DFT results

At the r2SCAN level, MnRuRhAs in P4/nmm shows a cell volume per atom of 14 Å^3/atom.
At the r²SCAN+rVV10 level, Ca3La2Sb4 in P63/mcm shows a cell volume per atom of 33 Å^3/atom.
At the r²SCAN+rVV10 level, K3VSe4 in Pnma shows a cell volume per atom of 30 Å^3/atom.
In experiments on MnO (Fm-3m), the volume is 10.99 Å³/atom (diffraction). At the HSE06 level, zincblende manganous oxide shows a cell volume per atom of 13 Å^3/atom.
As measured, FeAsO4 (P21/c) has a volume of 12.36 Å³/atom (diffraction). According to r²SCAN+U, monoclinic iron(III) arsenate in P21/c has a cell volume per atom of 13 Å^3/atom.
According to r²SCAN+U, RbCr2F6 in C2/m has a cell volume per atom of 15 Å^3/atom.
Experiment gives ThSe2 (Pnma) a volume of 25.41 Å³/atom (diffraction). According to r²SCAN+rVV10, ThSe2 (thorium(IV) selenide) in P-62m has a cell volume per atom of 25 Å^3/atom.
At the PBE level, NaLaAu2Si2 in P-3m1 shows a cell volume per atom of 22 Å^3/atom.